HSE06@PBE run on InGa₃S₄ [P3m1], (0001) in-plane biaxial strain of +2%, no out-of-plane cell relaxation finished: theoretical min. direct gap = 1.819 eV
HSE03 run on FeBr₃ [R3̄], -2.4% (0001) biaxial strain finished: theoretical min. direct gap = 2.132 eV, maximum spin magnetic moment on a single atom = 4.026 Bohr magnetons; vs measured: unstrained FeBr3 (R-3): ordered moment = 4.9 μB (single crystal, for Fe, 4.8 K, single-crystal neutron diffraction)